{"compound": "TiHf2Se6", "space_group": "C2/m", "method": "r2SCAN+rVV10", "E_form [eV/atom]": -1.45}
{"compound": "monoclinic Y2O3", "method": "r2SCAN", "average volume per atom [Å^3/atom]": 13.8, "expt.": "Y2O3 (Ia-3): volume 14.81 Å³/atom (diffraction)"}
{"compound": "Sr4Te3S", "space_group": "Pm-3m", "system": "ε_[001] = -1%, uniaxial", "method": "PBE0", "theoretical minimum direct band gap [eV]": 3.420}
{"compound": "ScGaIn4As6", "space_group": "Pmm2", "method": "vdW-DF", "average electron effective mass [m_e]": 0.07}
{"compound": "Pb4SSe2Te", "space_group": "P4mm", "method": "r2SCAN", "average volume per atom [Å^3/atom]": 30.5}
{"compound": "NbMoPt6", "space_group": "P4/mmm", "system": "-0.5% biaxial strain in the (001) plane", "method": "LDA (VWN)", "density of states within about 0.2 eV of the Fermi energy [states/eV per atom]": 1.353, "spin polarization P close to the Fermi level [%]": 7.82, "maximum spin magnetic moment on a single atom [μ_B]": 0.620}
{"compound": "GaSb3S3Te3", "space_group": "Pm", "system": "-1% uniaxial strain along [010]", "method": "MS-B86bl", "optical reflectivity at a wavelength of 589 nm [%]": 54.82, "n at 589 nm": 4.548, "extinction coefficient k at 589 nm": 3.080, "n at 193 nm": 1.243, "extinction coefficient k at 193 nm": 1.757}
{"compound": "LiNi2Co", "space_group": "P4/mmm", "method": "PBEsol+SOC", "density of states within about 0.2 eV of the Fermi energy [states/eV per atom]": 0.796, "maximum spin magnetic moment on a single atom [μ_B]": 1.579, "largest absolute orbital contribution to an atom's magnetic moment [μ_B]": 0.072}